According to DFT (PBEsol), a zinc-blende SnGe(110) slab (slab thickness 11.0 Å, H-passivated) has a valence band maximum below the vacuum level of 4.45 eV.
According to PET-OMat-S (machine-learned potential), a Hf4N3(100) slab (I4/mmm) (9.1-Å-thick slab) has an E_surf of 1.60 J/m².
At the HSE06+D3(BJ) level, SiO2 (Fd-3m) shows a calculated E_gap of 7.12 eV. In experiments on SiO2 (quartz, P3121), the band gap is 9.3 eV (single crystal, 298 K, indirect).
At the DFT-LDA level, CoPdNi4Si12 (Cmmm) shows a density of states N(E) averaged over approximately EF ± 0.4 eV of 0.232 states/eV per atom.
According to DFT (PBE), a neutral Si-on-Ti antisite defect (SiTi) (site 2 of 2) in TiSiC2 (P3m1) (vs. pure elements, 32 atoms/cell) has a ΔEf of 0.39 eV.
At the DFT (PBE) level, the (11-20) surface plane of scandium aluminate (ScAlO3) (R3c) (5.1-Å-thick slab) shows a mean nearest-neighbour distance of 1.875 Å, a slab thickness d between the centres of the outermost atoms of 4.261 Å and a shortest interatomic distance d_min of 1.785 Å.
At the PBE+D3(BJ) level, GaAl4Sb5 (R3m) (remark: doubtful: it includes the strain energy of another functional's geometry) shows a ΔHf of -0.08 eV per atom.
According to DFT (PBE), magnesium phosphide (Mg3P2) (P-3m1) has a calculated Eg^dir of 1.840 eV. When Mg3P2 (Ia-3) is measured, the band gap is 1.6 eV (approximate value).
At the DFT (PBE) level, ZrGe2O6 (C222) shows a theoretical density of 3.082 g/cc, a mean nearest-neighbour distance of 1.787 Å, a length of lattice vector a of 5.513 Å, a lattice constant b of 10.31 Å, a c-axis lattice parameter of 6.300 Å and a mean interatomic distance between germanium and its 4 nearest neighbouring atoms of 1.770 Å.
At the PBE+D3(BJ) level, Sb2O3 (P21/c) shows an average volume per atom of 17.3 Å^3/atom. When Sb2O3 (Fd-3m) is measured, the volume is 17.17 Å³/atom (diffraction).
At the DFT (PBE) level, the (010) surface of YPb2TaO6 (Amm2) (9.3 Å film) shows a calculated E_gap of 2.52 eV.
According to DFT (PBE), NbMoTa2S8 (Pmmm) has a magnetic moment per atom of 0.06 Bohr magnetons per atom.
At the HSE06@PBE level, a freestanding sheet of 2H-tin disulfide (1-layer slab) shows a CBM depth below vacuum of 4.95 eV. In experiments on SnS2 (P-3m1), the electron affinity is 4.16 eV (single crystal, 300 K, slight surface contamination, possible band bending, XPS and IPES).
According to r2SCANh, β-tin nitride has a calculated largest spacing between adjacent energy levels near the Fermi level of 1.238 eV and a calculated energy gap between occupied and unoccupied states of 1.238 eV. Measurements on Sn3N4 (γ, spinel, Fd-3m) find a band gap of 1.55 eV.
At the optB88-vdW level, a KNaH2(110) slab (P4/mmm) (12.8-Å-thick slab) shows a calculated E_gap of 2.82 eV.
At the r2SCAN meta-GGA level, W2S5O (I4/mmm) shows a theoretical density of 4.921 g/cc, a mean nearest-neighbour distance of 2.177 Å, a length of lattice vector a of 6.620 Å, a c-axis lattice parameter of 8.378 Å, a mean interatomic distance between oxygen and its 2 nearest neighbouring atoms of 1.921 Å and a mean interatomic distance between sulfur and its 2 nearest neighbouring atoms of 2.331 Å.